compound, symmetry, case, functional, remark, result, lab value
CoCd2TeO6, Fm-3m, -, PBE, -, net magnetization 0.32 μB per atom, -
ordered Si₀.₅Ge₀.₂₅Sn₀.₂₅, P4̄m2, -1.2% biaxial strain in the (001) plane, LDA, -, (001) out-of-plane strain 0.993 %, -
Cd₃S₂Se₂Zn, Cm, -, PBEsol, -, atomic volume 25.0 Å³/atom, -
CoNi4Cu5, P-6m2, -2.25% biaxial strain in the (0001) plane, PET-MAD-S 1.6 (machine-learned potential), -, atomic volume 10.5 Å³/atom, -
Hf2ZrTiO8, P-42m, -, PBEsol, without LO-TO splitting, highest Γ-point phonon frequency 729 cm-1, -
HfTaNbN3, Cm, +1.12% shear strain between [001] and [010], PBE, -, average nearest-neighbor distance ⟨d_NN⟩ 2.203 Å; minimum first-shell coordination distance d_min of Hf 2.221 Å; longest Hf bond length in the first coordination shell 2.267 Å, -
O₃PbZr, P4mm, -, PBE, -, atomic volume 15.0 Å³/atom, "O3PbZr (Pbam): volume = 14.25 Å³/atom (300 K, diffraction)"
GePd₂Pt₂Si₃, Pm, -, PET-OMat-S (machine-learned potential), -, atomic volume 15.6 Å³/atom, -
MoPt₂, Immm, +4.5% shear strain between [001] and [010], PBEsol, -, average nearest-neighbor distance ⟨d_NN⟩ 2.703 Å; minimum first-shell coordination distance d_min of Mo 2.708 Å; longest Mo bond length in the first coordination shell 2.796 Å, -
AlN₃ScY, Imm2, -, PBEsol, doubtful, ⟨ε_∞⟩ 9.573; long-wavelength index of refraction (isotropic average) 3.094, -
tetragonal rutile O₂Sn, -, +0.8% biaxial strain in the (001) plane, r2SCAN, -, CBM effective mass 0.22 m_0, unstrained O2Sn (P42/mnm): electron mass = 0.3 m_e (density-of-states)
ZrTi2GeO8, P-1, -, SevenNet-0 (machine-learned potential), -, E_form -2.74 eV/atom, -